DFT results

hexagonal Zr2PbC (space group P63/mmc, hexagonal), (11-20) surface, d_slab = 8.4 Å
functional: vdW-DF3-opt1
work function: 3.7 eV

cubic TaMn (space group Pm-3m, cubic), (110) surface, d_slab = 8.6 Å
functional: optPBE-vdW
remark: doubtful
work function: 4.9 eV

alpha-TeVO4, In_V, site fraction 1/8
functional: DFT-PBEsol
net spin moment of the cell: 6 μB
largest spin moment on one atom: 0.776 μB

cubic Nb3Ru (space group Fm-3m, cubic), neutral H_i, 32-atom cell, μi = μi(pure element)
functional: DFT (r2SCAN)
defect formation energy: 0.1 eV

Pt2Sn (space group I4/mmm)
functional: hybrid DFT (HSE06)
density of states within about 0.4 eV of the Fermi level: 0.290 states/eV per atom

tetragonal Cu8P (space group I4/mmm, tetragonal)
functional: DFT-PBEsol
volume: 11 Å³ per atom

tetragonal Sc3Si2 (space group P4/mbm, tetragonal), As_Si, site fraction 1/12
functional: DFT-PBEsol
substitution energy: -0.9 eV

SrCuCo2F8 (space group Cmmm), (010) surface, 7.2 Å film
functional: DFT (r2SCAN)
mean distance to the nearest neighbour: 2.030 Å
distance between the film's outermost nuclei: 6.268 Å
shortest distance between two atoms: 1.960 Å

tetragonal MnCoPd6 (space group P4/mmm, tetragonal), neutral V_Pd (next to 4 Co and 8 Pd), 32-atom cell, μi = μi(pure element)
functional: DFT-PBEsol
defect formation energy: 1.5 eV

alpha-TiAu, Cu_Ti, site fraction 1/16
functional: DFT-PBEsol
density of states within about 0.4 eV of the Fermi level: 0.706 states/eV per atom

D022 NbPd3, Cd_Nb, 20% Cd doping
functional: HLE17
density of states within about 0.4 eV of the Fermi level: 0.600 states/eV per atom

tetragonal Ba2La4As3N2 (space group I4/mmm, tetragonal), (101) surface, d_slab = 14.3 Å
functional: r²SCAN+SOC
work function: 1.6 eV

trigonal Hf8Al2C3N3 (space group P-3m1, trigonal), neutral V_Hf (next to 3 C), 48 atoms per supercell
functional: MGGAC
density of states within about 0.4 eV of the Fermi level: 0.270 states/eV per atom

tetragonal Mg2LaSnGe (space group I4mm, tetragonal), (100) surface, d_slab = 13.2 Å
functional: DFT (r2SCAN)
work function: 3.6 eV

tetragonal SrCuGaN (space group P4/nmm, tetragonal), (100) surface, d_slab = 15.0 Å
functional: r²SCAN+SOC
work function: 2.7 eV

TiNiSi (space group P-62m)
functional: HISS
computed band gap: 0.0 eV

PdCl2, neutral Pd vacancy in a sheet, 36-atom cell
functional: DFT-PBEsol
electron affinity: 6.1 eV

triclinic MoO3 (space group P1, triclinic), neutral V_O (site 3 of 12), 32 atoms per supercell
functional: DFT (r2SCAN)
mean outward shift of the defect site's first shell of neighbours: 0.409 Å
largest shift of a host atom: 0.768 Å

monoclinic Sc2AgGa2 (space group C2/m, monoclinic)
functional: DFT-PBEsol
bulk modulus: 91 GPa

rhombohedral K5LiSb2 (space group R-3m, rhombohedral), Cd_Li, site fraction 1/4
functional: BLYP
computed widest gap near the Fermi level: 0.606 eV
computed gap between filled and empty levels: 0.000 eV

monoclinic SnGeS3 (space group P21/c, monoclinic), nanosheet, layer count 1
functional: hybrid DFT (HSE06)
computed band gap: 2.7 eV
observed: bulk SnGeS3 (P21/c): band gap = 2.23 eV

trigonal RuNi (space group P3m1, trigonal), (11-20) surface, d_slab = 7.9 Å
functional: HISS
remark: doubtful: it includes the strain energy of another functional's geometry
surface energy: 3.0 J/m²

Au4In7Bi (space group P-43m), neutral In vacancy (site 3 of 3), 24-atom cell, from the pure elements
functional: DFT-PBEsol
defect formation energy: 1.2 eV

orthorhombic Ag6Ni2RhAu3 (space group Cmmm, orthorhombic)
functional: HISS
volume: 16 Å³ per atom